Simulation summary

TiO2-II, (100) surface plane, d_slab = 9.2 Å by GGA-PBE → computed band gap E_g 2.37 eV [experiment: TiO2 (Pbcn): band gap 3.18 eV (powder, nanostructure, valence-loss EELS and UV-VIS diffuse reflectance)]
Fe2O3 (space group R-3c, No. 167), neutral lithium at an interstitial site (Li_i), periodic cell with 40 atoms by rSCAN → density of states within about 0.4 eV of the Fermi energy 0.684 states/eV per atom, DOS spin polarization near E_F -14.12 %, cell spin magnetic moment 55.13 μ_B, largest local magnetic moment (spin contribution) 3.471 μ_B
HfSiO4 (space group P63mc, No. 186) by HSE → computed band gap E_g 6.30 eV [experiment: HfSiO4 (amorphous): band gap 6.0 eV]
NiPtFe (space group Imm2, No. 44), (100) surface plane, d_slab = 6.7 Å by GGA-PBE → vacuum work function 4.50 eV
V2ZrN3 (space group P-3m1, No. 164), (10-10) surface plane, d_slab = 5.2 Å by r²SCAN → E_surf 2.04 J/m2
HfGeO4 (space group Ima2, No. 46) by GGA-PBE → CBM effective mass 0.78 mₑ
ZnTe, substitutional gallium impurity at the zinc site (Ga_Zn), substituted fraction x = 1/16 by r²SCAN → a 6.139 Å, ⟨d_NN⟩ (dopant site, 4-fold coordination) 2.775 Å, change in cell volume per atom 1.243 %
NiMo (space group P4/mmm, No. 123), (110) surface plane, d_slab = 5.5 Å by rSCAN → vacuum work function 4.36 eV
Al2YLaO6 (space group P4/mmm, No. 123) by MACE-MPA-0+D3(BJ) (machine-learned potential) → mean atomic volume 10.5 Å³ per atom
Zn2CdS2Se (space group I-4m2, No. 119), (100) surface plane, d_slab = 4.0 Å by GGA-PBEsol → ionization potential 5.79 eV
CuSb2AlTe5 (space group P3m1, No. 156) by PBE+D3(BJ) → a 4.117 Å, lattice parameter c 16.36 Å
FeMnKAs2 (space group Cmme, No. 67) by GGA-PBEsol → formation energy from the elements -0.30 eV/atom
YLaH6O6 (space group P-6, No. 174) by DFT-LDA → density 4.480 g cm⁻³, average nearest-neighbor distance 1.190 Å, a 6.271 Å, lattice parameter c 3.590 Å, mean nearest-neighbour (NN) distance of lanthanum for a coordination number of 9 2.502 Å, mean nearest-neighbour (NN) distance of yttrium for a coordination number of 9 2.400 Å
ordered In0.5Ga0.5Se (space group P-3m1, No. 164), ultrathin sheet, thickness 1 layer by r2SCAN+D3(BJ) → cleavage energy 0.25 J/m2
orthorhombic SnTi3, (001) surface plane, d_slab = 7.0 Å by r2SCAN+rVV10 (remark: doubtful: it includes the strain energy of another functional's geometry) → E_surf 1.98 J/m2
orthorhombic GeS, ultrathin sheet, N = 3 layers by DFT-LDA (remark: doubtful) → cleavage energy 0.52 J/m2
CdCrSTe (space group P3m1, No. 156), (11-20) surface plane, d_slab = 3.8 Å by GGA-PBEsol → average nearest-neighbor distance 2.529 Å, vertical distance between the film's topmost and bottommost nuclei 3.032 Å, minimum nearest-neighbour distance 2.342 Å
ScMnNi2P2 (space group Pmc21) by r²SCAN → density of states within about 0.4 eV of the Fermi energy 0.362 states/eV per atom, DOS spin polarization near E_F 22.39 %, largest local magnetic moment (spin contribution) 3.555 μ_B
Al3ScYN5 (space group Cm, No. 8) by GGA-PBEsol → mean atomic volume 10.4 Å³ per atom
LaSbTe (space group P4/nmm, No. 129) by DFT-LDA (remark: doubtful) → density of states within about 0.2 eV of the Fermi energy 0.175 states/eV per atom
HgNa4P2 (space group R-3m, No. 166), substitutional germanium impurity at the phosphorus site (Ge_P), substituted fraction x = 1/8 by PET-OMat-S (machine-learned potential) → ΔE_sub 1.42 eV
epsilon-TiH2 (space group I4/mmm, No. 139), (101) surface plane, d_slab = 5.0 Å by GGA-PBEsol → computed band gap E_g 0.00 eV [experiment: bulk TiH2 (Fm-3m): band gap 0 eV (metallic, no gap)]
Si6C5Ge (space group P31m, No. 157), neutral carbon monovacancy (V_C) (site 1 of 2), periodic cell with 36 atoms by r²SCAN → average displacement of first-nearest-neighbor atoms away from the defect site -0.060 Å, maximum host-atom displacement Δr_max 0.423 Å
C54 TiSi2 (space group Fddd) by PW91 → density of states within about 0.2 eV of the Fermi energy 0.360 states/eV per atom